DFT results

- ZrBr2 in Fm-3m: r2SCAN meta-GGA volume 25 Å^3/atom
- HfNbTi2Si4 in Pmmm, +1% biaxial strain in the (001) plane: DFT (PBEsol) lattice parameter a 3.654 Å, b 4.488 Å, lattice parameter c 7.492 Å, volumetric mass density 6.480 g/cm³, average nearest-neighbor distance ⟨d_NN⟩ 2.590 Å, smallest first-neighbour distance of silicon 2.555 Å
- Sn2Ge3S2Te3 in Cm, -2.4% uniaxial strain along [010]: DFT (PBEsol) elastic strain energy 3.214 meV per atom, uniaxial stress (tension positive) -1.637 GPa
- LiScCo4Se8 in F-43m: PET-OMat-S (machine-learned potential) volume 20 Å^3/atom
- In6CS in P-6m2: DFT (PBEsol) near-Fermi-level density of states (DOS, window half-width ≈ 0.2 eV) 0.572 states/eV per atom
- beta-dipotassium carbonate: r2SCAN meta-GGA minimum distance from K to any other atom 2.632 Å
- beta-lead monoxide in Pbcm: rev-vdW-DF2 lattice parameter a 5.941 Å, b 5.527 Å, lattice parameter c 4.786 Å, volumetric mass density 9.434 g/cm³, average nearest-neighbor distance ⟨d_NN⟩ 2.258 Å; vs measured: a = 5.489, b = 5.891, c = 4.775 Å (diffraction, on the paper's own axes), density = 9.64 g/cm³ (yellow, orthorhombic (massicot), 303 K, X-ray)
- LuSc₃O₆ in R3: MACE-MPA-0 (machine-learned potential) enthalpy of formation -3.7 eV per atom